Computed values

r2SCAN predicts that a (10-10)-oriented TaMo3N4 surface in No. 164 (thickness t = 4.9 Å) has a specific surface energy of 1.4 J m-2.
PBE gives RuCo2 in No. 164 a density of states within about 0.2 eV of the Fermi energy of 1.494 states/eV per atom, an average vF of 3.136 10⁵ m/s, a spin polarization P close to the Fermi level of -24.79 % and a largest local magnetic moment (spin contribution) of 1.546 μB.
PBE+D3 predicts that a (11-20)-oriented InGaNAs surface in No. 160 (thickness t = 7.4 Å) has a valence band maximum below the vacuum level of 4.5 eV.
LDA gives the (110) surface of MoB in I41/amd (5.5 Å film) an electron work function of 5.0 eV.
PBE gives a (100)-oriented marcasite-type ruthenium ditelluride surface (thickness t = 8.0 Å) a specific surface energy of 1.3 J m-2.
PBEsol0 predicts that a neutral sulfur-on-tin antisite in HfSnS3Se in No. 156 (24 atoms/cell) has a computed maximum gap around the Fermi energy of 1.899 eV and a computed occupied-unoccupied gap of 1.899 eV.
LDA predicts that a (10-10)-oriented WMo2 surface in No. 164 (thickness t = 7.6 Å) has an average nearest-neighbor distance ⟨dNN⟩ of 2.556 Å, a vertical distance between the film's topmost and bottommost nuclei of 6.038 Å and a minimum interatomic distance of 2.520 Å.
MACE-MPA-0 (machine-learned potential) predicts that a neutral C-on-Al antisite in V2AlC MAX phase in P63/mmc (32-atom cell, from the pure elements) has a formation energy E_f of 3.9 eV.
Experimentally, Ti (P63/mmc) has a work function of 4.14 eV (mean of literature values, contact potential). r2SCAN predicts that the (001) facet of Ti (titanium) in No. 225 (thickness t = 8.1 Å) has an electron work function of 4.1 eV.
HSE06@PBE gives a (010)-oriented Ga3InN4 surface in No. 8 (thickness t = 8.3 Å) a CBM depth below vacuum of 4.3 eV.
PBEsol gives the (0001) surface of covellite CuS in P63/mmc (22.0 Å film) (remark: doubtful: it includes the strain energy of another functional's geometry) a specific surface energy of 0.6 J m-2.
In the lab, MgTiO3 (R-3) shows a Debye temperature of 687 K (from elastic constants, from the density and sound velocities measured by Liebermann). PBEsol gives LiNbO3-type magnesium titanate an elastic Debye temperature θD of 712.7 K.
revTPSS gives the (11-20) surface of Cd2PI in P3m1 (10.9 Å film) a valence band maximum below the vacuum level of 5.0 eV.
MACE-MPA-0 (machine-learned potential) predicts that a neutral interstitial hydrogen atom in Ba2BiTaO6 in No. 6 (30-atom cell, chemical potentials of the pure elements) has a formation energy E_f of 1.2 eV.
PW91 gives antimony replacing tin in shandite Co3InSnS2 (on 1 of 4 sublattice sites) (remark: doubtful: it includes the strain energy of another functional's geometry) a substitution energy of 0.4 eV.
PBEsol predicts that a (0001)-oriented Ni2Ga3 surface in No. 164 (thickness t = 4.9 Å) (remark: doubtful: it includes the strain energy of another functional's geometry) has a specific surface energy of 1.5 J m-2.
EAM (force field) gives a (0001)-oriented TaCo3 surface in No. 166 (thickness t = 10.3 Å) a specific surface energy of 2.0 J m-2.
PBE predicts that the (001) facet of LiAlO2 (lithium aluminate) in No. 92 (thickness t = 9.4 Å) has a valence band maximum below the vacuum level of 6.3 eV.
PBE gives the (11-20) surface of YAlO3 in R-3c (8.0 Å film) a CBM depth below vacuum of 2.5 eV.
PBEsol gives zinc replacing copper (site 4 of 4) in CuI (copper(I) iodide) in No. 160 (dopant: Zn, 25%) a lattice constant a of 4.205 Å, a cell length c of 44.74 Å, an average distance from the dopant site to its 4 nearest neighbors of 2.922 Å and a relative variation of the volume per atom of 8.820 %.
PBE predicts that the (100) surface of β-Li2SO4 in P21/c (8.1 Å film) has a specific surface energy of 0.3 J m-2.
PBEsol predicts that a (110) film of PdAsSe (about 9 Å thick, with Te for the outermost Se) has a density of states within about 0.2 eV of the Fermi energy of 0.472 states/eV per atom.
PET-OMat-S (machine-learned potential) gives CrCo2 in I4/mmm a formation energy of 0.1 eV per atom.
LDA gives CsKCl2 in No. 12 a highest Γ-point phonon frequency of the simulation cell of 171.5 1/cm and a KCl–CsCl mixing energy (Pm-3m endmembers as reference) of 41.13 meV per atom.
PBE gives the (001) surface of scheelite-type PbWO4 in I41/a (9.2 Å film) a specific surface energy of 0.3 J m-2.
PBE gives the (001) surface of PtCo2Si6 in Immm (17.3 Å film) a density of states within about 0.2 eV of the Fermi energy of 0.392 states/eV per atom.
PBE predicts that IrCu6Al in No. 123 has a density of states within about 0.4 eV of the Fermi energy of 0.358 states/eV per atom.
PBE predicts that a (11-20)-oriented GeSiCSn surface in No. 156 (thickness t = 7.5 Å) has a computed smallest direct gap of 0.152 eV.
PBEsol gives the (101) facet of Ni2B (dinickel boride) in No. 140 (thickness t = 6.4 Å) a density of states within about 0.2 eV of the Fermi energy of 0.647 states/eV per atom.
PET-OMat-S (machine-learned potential) predicts that iron replacing tin in SnSi2Ge3 in No. 156 (on 1 of 4 sublattice sites) has a substitution energy of 1.0 eV.
PBE+D3(BJ) predicts that a free-standing 2D crystal of 3R-gallium selenide (4L) has an energy of cleavage of 0.3 J m-2.
HSE06@PBE predicts that a (100) film of Mg4ZnO5 (about 13 Å thick ({211} on the underlying cubic axes), with Sn for the outermost Mg) has a valence band maximum below the vacuum level of 6.6 eV.